DFT results

Calculations on ClPoSb (P6$_{3}$mc, No. 186) with r2SCAN+rVV10 yield a mean atomic volume of 31.8 Å³ per atom.

With r2SCAN+rVV10, we obtain for Cl$_{6}$GdPu (C2, No. 5) a mean atomic volume of 31.2 Å³ per atom.

With r2SCAN+rVV10, we obtain for Cs3KAu2Bi2 (Pm) a mean atomic volume of 40.6 Å³ per atom.

With DFT (r2SCAN), we obtain for La2Ag3Ga5 (Ibam) a mean atomic volume of 20.8 Å³ per atom.

Calculations on BiCoPa2O8 (I-4) with r2SCAN+U yield a mean atomic volume of 13.1 Å³ per atom.

With DFT (r2SCAN), we obtain for Ta3RuAl2C (Fd-3m) a mean atomic volume of 14.2 Å³ per atom.

With r2SCAN+rVV10, we obtain for La$_{2}$OSe$_{2}$ (Cmc2$_{1}$, No. 36) a mean atomic volume of 25.0 Å³ per atom.

With r2SCAN+rVV10, we obtain for C10H10N4 (P21212) a mean atomic volume of 8.7 Å³ per atom. When C10H10N4 (P21212) is measured, the volume is 9.58 Å³/atom (300 K, diffraction).

Calculations on Ca$_{3}$CuGe$_{2}$In$_{3}$ (P-62m, No. 189) with DFT (r2SCAN) yield a mean atomic volume of 22.9 Å³ per atom.

With DFT (r2SCAN), we obtain for AlIrTiV (F-43m, No. 216) a mean atomic volume of 14.5 Å³ per atom.

With DFT (r2SCAN), we obtain for AgCaSr$_{2}$ (Cmcm, No. 63) a mean atomic volume of 40.0 Å³ per atom.

Calculations on Sr4Rh2HfO9 (P321) with DFT (r2SCAN) yield a mean atomic volume of 13.8 Å³ per atom.